Computed values

The (111) surface of diamond cubic Si (Fd-3m) (12.6 Å film, hydrogen-capped) was studied in SCAN, where its ionization energy equals 4.95 eV.

Within HSE06@PBE, Li3PS4 (I-42m) is found to have a computed minimum direct band gap of 3.927 eV.

Within HSEsol, a two-dimensional (2D) nanosheet of monoclinic TiHf2S3Se3 (Cm, No. 8) (number of layers: 1) is found to have a computed Eg of 0.97 eV.

A two-dimensional (2D) nanosheet of monoclinic ScSb3Se2Te4 (Pm, No. 6) (2L) was studied in rev-vdW-DF2, where its energy of cleavage equals 0.38 J/m².

Within PBEsol, the (010) surface of monoclinic ordered GeS0.2Te0.8 (Cm, No. 8) (8.1-Å-thick slab) is found to have an electron affinity of 4.00 eV.

Within PET-OMAD-S (machine-learned potential), monoclinic ordered Sn1.5Si1.5N4 (Pm, No. 6) is found to have a formation enthalpy of -0.41 eV atom⁻¹.

Within PBE, a neutral Ga-site vacancy in 2H-copper gallium oxide (32-atom supercell at -1% equibiaxial strain parallel to (0001), pure elements as reservoirs) is found to have a formation enthalpy of 6.49 eV.

trigonal GeSi2C2Sn (P3m1, No. 156) was studied in PBEsol, where its DOS near EF (about ±0.4 eV) equals 0.118 states/eV per atom.

rhombohedral dititanium carbide (R-3m, No. 166) was studied in PBE+rVV10L, where its DOS near EF (about ±0.2 eV) equals 0.616 states/eV per atom and its average Fermi velocity equals 2.936 10⁵ m/s.

Experiment gives bulk ScN (rock-salt, Fm-3m) a smallest direct gap of 2.1 eV. Within PBEsol, the (001) surface of cubic scandium mononitride (6.8-Å-thick slab) (remark: doubtful: the gap is so narrow that the bands may be crossed or inverted) is found to have a computed minimum direct band gap of 0.118 eV.

Experiment gives Ba3SiO5 (I4/mcm) a volume of 16.62 Å³/atom (diffraction). tetragonal tribarium silicate (I4/mcm, No. 140) was studied in PBEsol, where its mean atomic volume equals 16.2 A^3/atom.

Within LDA, a two-dimensional (2D) nanosheet of 1T-titanium ditelluride (2L) is found to have an energy of cleavage of 0.45 J/m².